Simulation summary

Within HSE, TiCu3 in Pm-3m (on the lattice of TiPd3) is found to have a theoretical bandgap energy of 0.00 eV.
Measurements on unstrained Cr2Ta (P63/mmc) find a volume of 14.11 Å³/atom (diffraction). Within HSE, C15 Cr₂Ta (+0.75% biaxial strain parallel to (111)) is found to have a cell volume per atom of 13.6 Å³ per atom.
Rb3KI8 in Cm was studied in vdW-DF3-opt2, where its enthalpy of formation equals -1.32 eV per atom.
Ir2TiAl4 in R-3m was studied in PET-OMAD-S (machine-learned potential), where its enthalpy of formation equals -0.77 eV per atom.
GaSc₄N₅ in #71 was studied in PET-OMAD-S (machine-learned potential), where its isotropic shear modulus μ (Hill approximation) equals 142.0 GPa, its Young's modulus (Voigt–Reuss–Hill average) equals 343.2 GPa, its Poisson's ratio νH in the Hill approximation equals 0.209, its longitudinal sound speed in the polycrystalline material equals 8.870 km/s, its polycrystalline transverse sound velocity equals 5.383 km/s and its θD from the mean sound velocity equals 800.4 K.
Mo₃S₂Se₄ in #164 was studied in r²SCAN, where its density of states within about 0.2 eV of the Fermi energy equals 0.414 states/eV per atom.
Within mBJ, brownmillerite-type In₂Sr₂O₅ (ε_[001] = +1%, uniaxial) is found to have a theoretical direct band gap of 2.733 eV.
RuSi₂ in #140 (in the CoSi₂ lattice) was studied in r²SCAN, where its density of states within about 0.2 eV of the Fermi energy equals 0.561 states/eV per atom.
La₄CSeS₂ in #10 (in the Y₄CSeS₂ lattice) was studied in r²SCAN, where its theoretical bandgap energy equals 0.00 eV.
Within LAK, AlMg₆Ge in #123 is found to have an enthalpy of formation of 0.00 eV per atom.
Cu2SnTe3 in Imm2 (+1.6% biaxial strain in the (001) plane, other dimensions held) was studied in HSE12s, where its strain energy per atom equals 4.554 meV atom⁻¹ and its direction-averaged in-plane stress σip (positive for tension) equals 1.507 GPa.
Au₂LaCaAs₂ in #164 was studied in GGA-PBEsol, where its B0 equals 76 GPa.
Within PET-OMAD-S (machine-learned potential), InSc₂YN₄ in #65 is found to have an enthalpy of formation of -1.42 eV per atom.
AgLuSeTe in #166 was studied in r²SCAN, where its harmonic mean of the directional hole effective masses equals 0.723 m0.
ZnAgCuGeS₄ in #82 was studied in r²SCAN, where its ρ equals 4.553 g cm⁻³, its average nearest-neighbor distance ⟨dNN⟩ equals 2.304 angstrom, its cell length a equals 5.359 angstrom, its c-axis lattice parameter equals 11.12 angstrom and its mean Ge-site bond distance (CN = 4) equals 2.254 angstrom.
Within vdW-DF-cx, In2GeTe in I-42d (remark: without LO-TO splitting) is found to have an ω_max(Γ) of 235 cm^-1.
Si₂GeSn in #8 (under uniaxial strain of -1.5% in the [010] direction, other dimensions fixed) was studied in r²SCAN, where its lowest zone-centre optic mode frequency (negative when imaginary) equals 25.77 cm^-1.
Within r2SCAN+SOC, Ga₂Au₂CaSr in #164 is found to have a theoretical bandgap energy of 0.00 eV.
Within GGA-PBEsol, Nb5Al in Cmmm is found to have a longitudinal sound speed in the polycrystalline material of 5.530 km/s, a polycrystalline transverse sound velocity of 2.577 km/s and a θD from the mean sound velocity of 334.6 K.
Ag₃Cu₂ in #71 (in the Au₂Ag₃ lattice) was studied in GGA-PBEsol, where its density of states within about 0.2 eV of the Fermi energy equals 0.296 states/eV per atom.
When TiO (B1, Fm-3m) is measured, the resistivity is 285 μΩ cm (298 K). When TiO (phase not stated) is measured, the resistivity is 170 μΩ cm. Within GGA-PBEsol, TiO in #189 (remark: doubtful) is found to have a basal-plane resistivity due to electron-phonon scattering at 300 K of 23.33 μΩ·cm, a ρph(300 K) along c of 23.14 μΩ·cm, an electron-phonon coupling strength λ of 0.097 and a conduction-electron mean free path at 300 K of 21.67 nm.
Al₃NiCoRu in #99 (biaxially strained by +2% in the (110) plane, cell otherwise fixed) was studied in HSE03, where its theoretical bandgap energy equals 0.00 eV.
SnAgPdZr in #216 was studied in r²SCAN, where its cell volume per atom equals 18.7 Å³ per atom.
V₂Ti₄C₃ in #157 was studied in optB88-vdW, where its density of states within about 0.2 eV of the Fermi energy equals 1.062 states/eV per atom.